Computed values

C1 Ge3 Si1 (space group #160), -3% uniaxial strain parallel to [0001]
functional: GGA-PBEsol
calculated energy band gap: 0.00 eV

cobalt (Co) (space group #225)
functional: MACE-MPA-0 (machine-learned potential)
V/N: 10.9 Å3/atom
experiment: volume = 11.13 Å³/atom (diffraction)

ordered Ge0.5Si0.5SbCl (space group #25), cell parameters taken from GeSiBi2Cl2
functional: optB86b-vdW
calculated energy band gap: 0.00 eV

HfSn3O8 (space group Cmmm)
functional: PET-MAD-S 1.6+D3(BJ) (machine-learned potential)
V/N: 12.1 Å3/atom

Fe1 Ni1 Pd1 Pt1 (space group #160)
functional: vdW-DF-cx
total magnetic moment per atom: 0.99 μB/atom

C1 Ge1 Sn1 V1 (space group #115)
functional: GGA-PBE
total magnetic moment per atom: 0.25 μB/atom

O8 Rb2 Sc1 Ta2 (space group #123)
functional: r²SCAN
electronic density of states near the Fermi level (within about 0.4 eV): 0.363 states/eV per atom

Cl1 O4 P1 Y4 (space group #12)
functional: GGA-PBE
remark: doubtful
harmonic average of the effective mass of holes over crystal directions: 0.407 m_0